{"compound": "In3Au2Co2Sb3", "space_group": "P3m1", "method": "HSEsol", "cell volume per atom [A^3/atom]": 20.1}
{"compound": "SrCl2", "space_group": "Pnnm", "method": "PBE0", "computed Eg (direct) [eV]": 7.425, "experimental value": "SrCl2 (Fm-3m): band gap = 7.5 eV (Cl K and L2)"}
{"compound": "MgSnP2O8", "space_group": "C2/m", "method": "r2SCAN meta-GGA", "computed Eg (direct) [eV]": 3.824}
{"compound": "Fe2CoNi", "space_group": "P-6m2", "method": "r2SCAN meta-GGA", "DOS near EF (about ±0.2 eV) [states/eV per atom]": 1.097, "Fermi velocity averaged over the Fermi surface [10⁵ m/s]": 2.606, "spin polarization near EF [%]": -76.16, "highest spin magnetic moment among all atomic sites [Bohr magnetons]": 2.722}
{"compound": "TaO2", "space_group": "Fm-3m", "method": "v2-sregTM", "DOS near EF (about ±0.2 eV) [states/eV per atom]": 1.451, "Fermi velocity averaged over the Fermi surface [10⁵ m/s]": 1.788}
{"compound": "NiZn2Cu5", "space_group": "Pmmm", "method": "DFT (PBEsol)", "DOS near EF (about ±0.2 eV) [states/eV per atom]": 0.376}
{"compound": "LiZn2AlSe4", "space_group": "I-4", "method": "sX-LDA", "me* [mₑ]": 0.19}
{"compound": "KHf2PbO6", "space_group": "C2/c", "method": "DFT (PBEsol)", "computed energy gap [eV]": 0.00}
{"compound": "Sr2Ta2O7", "space_group": "Cmc21", "system": "+1% biaxial strain in the (001) plane", "method": "r2SCAN meta-GGA", "ΔE vs. the undeformed cell [meV/atom]": 2.279, "mean in-plane normal stress in the tension-positive convention [GPa]": 2.833}
{"compound": "HfMoN2", "space_group": "P-6m2", "system": "-2.25% biaxial strain in the (10-10) plane", "method": "r2SCAN meta-GGA", "cell volume per atom [A^3/atom]": 10.8}
{"compound": "NiO", "space_group": "I4/mmm", "system": "spins parallel", "method": "DFT-LDA", "net magnetization [μB/atom]": 0.00}
{"compound": "HfPdSb", "space_group": "P-62m", "system": "-0.5% biaxial strain in the (0001) plane", "method": "PBEsol+DMFT", "maximum long-time d-shell magnetic moment in the paramagnetic phase [Bohr magnetons]": 0.008, "maximum short-time (τ = 0) d-shell moment [Bohr magnetons]": 0.705, "m*/m_band": 1.005}